First-principles data

Ta3TiC2 in P3m1, No. 156 / DFT (r2SCAN) / enthalpy of formation: -0.73 eV/atom
bcc lithium / rev-vdW-DF2 / volume: 20.4 A^3/atom; vs experimental value: volume 21.61 Å³/atom (293 K, diffraction)
SnSiO4 in I-4, -1.2% uniaxial strain along [001] / DFT (PBEsol) / me*: 0.60 m0
ordered Ga0.5In0.5N in R-3m, No. 166 / DFT (PBEsol) (remark: doubtful) / hole conductivity effective mass (directional harmonic mean): 0.598 m0
InAl2Sb3 in I-4m2 / B3LYP / calculated smallest valence-to-conduction band gap at the same k-point: 1.861 eV
PtCoNiAl3 in P4mm, No. 99 / DFT (PBEsol) / electronic density of states near the Fermi level (within about 0.2 eV): 0.489 states/eV per atom / G_VRH: 75.21 GPa / Hill-averaged Young's modulus: 199.4 GPa / second-order elastic constant C11: 262.7 GPa / second-order elastic constant C12: 138.1 GPa / second-order elastic constant C13: 171.5 GPa
GaBNP in P3m1, No. 156 / AM05 / volume: 11.7 A^3/atom
thortveitite (scandium disilicate) / DFT (PBEsol) / G_VRH: 72.49 GPa / Hill-averaged Young's modulus: 190.0 GPa / VRH Poisson's ratio: 0.311 / polycrystalline longitudinal sound velocity: 8.829 km s⁻¹ / transverse sound velocity vt of the polycrystalline aggregate: 4.626 km s⁻¹; vs experimental value: Young's modulus 229 GPa (beta (type C), ceramic, 300 K, nanoindentation)
barium oxide in P6_3/mmc, No. 194 / r²SCAN+D3(BJ) (remark: doubtful: it includes the strain energy of another functional's geometry) / enthalpy of formation: -2.70 eV/atom; vs experimental value: BaO (Fm-3m): formation enthalpy -558 kJ/mol (298 K)
CaZnO2 in I4_1/amd, No. 141 / PBE+U / calculated band-gap energy: 2.73 eV
NbMo2 in P-3m1 / PET-MAD-S 1.6 (machine-learned potential) / B0: 164 GPa
B2 RuGa, pressure: 1.5 GPa / DFT (r2SCAN) / λ: 0.468 / electron mean free path λ (300 K): 6.159 nm